First-principles data

Compound & Space group & Case & Theory & Result & measured \\
\hline
CN & Pnnm & (010)-plane biaxial strain: +0.5% & r2SCAN meta-GGA & lowest optical phonon at the zone centre (negative if imaginary) 286.8 cm⁻¹; mean lattice thermal conductivity at 300 K 456.6 W/(m K); mean lattice thermal conductivity at 300 K with a single isotope of each element 466.4 W/(m K) & - \\
CrRu2Zn & Fm-3m & at 10 GPa & r2SCAN meta-GGA & volume 12.4 Å³/atom & - \\
Mg4SnGeO8 & F-43m & - & r2SCAN meta-GGA & energy of formation -2.56 eV/atom & - \\
ordered BaScAgS2Te0.5Se0.5 & Amm2 & - & DFT (PBEsol) & highest zone-centre vibration of the computed cell 292.7 cm⁻¹ & - \\
Föppl-structure LiO & - & - & HSE06 hybrid DFT & computed band gap 4.33 eV & optical gap = 3.0 eV (powder, 295 K, UV/Vis diffuse reflectance) \\
Rb3AuBr2 & Immm & - & PET-OMAD-S (machine-learned potential) & volume 40.4 Å³/atom & - \\
GeBiTe2Se & C2 & (001) biaxial strain, ε_∥ = +1%, ε_⊥ = 0 & r²SCAN+D3(BJ) & computed band gap 0.52 eV & - \\
ScGa2AlN4 & P-42m & -1.6% biaxial strain in the (100) plane & PET-OMat-S (machine-learned potential) & energy relative to the unstrained cell 4.111 meV/atom; mean in-plane stress, positive in tension -3.471 GPa & - \\
Cs2CoClF5 & I4mm & - & HSE06 hybrid DFT & largest spin moment on one atom 0.987 μB & - \\
GaAl2PAs2 & Immm & - & AM05 & energy of formation -0.17 eV/atom & - \\
MgHgSiGeAs4 & I-4 & - & DFT (PBEsol) & volume 24.2 Å³/atom & - \\
SrGeTa2O8 & C2/m & - & CHGNet 0.3.0 (machine-learned potential) & volume 15.7 Å³/atom & - \\